Calculated properties

When phase III KNO3 (biaxially strained by -0.5% in the (10-10) plane) is calculated with HSE06@PBE, the theoretical E_gap is 5.16 eV.
When ordered Ga0.5Al0.5As (C2/m) is calculated with DFT-PBEsol, the theoretical E_gap is 0.19 eV.
We ran DFT (LDA) on ZrMo2O8 (Pmn21) (-0.8% biaxial strain in the (001) plane) and found that its theoretical E_gap is 3.12 eV.
We ran hybrid DFT (HSE06) on CrMoSi3C5 (R3m) and found that its theoretical E_gap is 0.00 eV.
When MgTe (R-3m) (+1% biaxial strain in (0001), no Poisson relaxation) is calculated with DD-r2SCANH, the theoretical E_gap is 3.34 eV. Measurements on unstrained MgTe (F-43m) find a band gap of 3.67 eV (2 K).
We ran DFT (LDA) on HgTlAs3O6 (R3) and found that its theoretical E_gap is 1.80 eV.
We ran DFT-PBEsol on MnRu2Ga (R-3m) and found that its theoretical E_gap is 0.00 eV.
When NaAgCd4Ga2Se8 (Pm) is calculated with DSH, the theoretical E_gap is 2.27 eV.
We ran hybrid DFT (HSE06) on CsYS2 (R-3m) and found that its theoretical E_gap is 3.10 eV.
When Ga3Al2BN6 (P3m1) is calculated with hybrid DFT (HSE06), the theoretical E_gap is 3.89 eV.
When Sb2PS2 (C2/m) is calculated with HSE06+D3(BJ), the theoretical E_gap is 0.42 eV.
When Al2Te5 (Cmc21) is calculated with HSE06+D3(BJ), the theoretical E_gap is 1.40 eV.
We ran M05-2X on Pb3SnSe4 (Cmmm) (on the lattice of Ca3SnSe4) (remark: doubtful: the run may have ended in a false, metastable or unconverged electronic or spin state) and found that its theoretical E_gap is 0.60 eV.
When GaAlS2Se (Cm) (+2.4% uniaxial strain along [010], other dimensions held) is calculated with hybrid DFT (HSE06), the theoretical E_gap is 2.92 eV.
When LiBeAs (P4/nmm) (biaxially strained by +3% in the (100) plane) is calculated with WC, the theoretical E_gap is 0.80 eV.
When ordered HgTe0.5S0.5 (P-4m2) is calculated with DFT (LDA), the theoretical E_gap is 0.00 eV.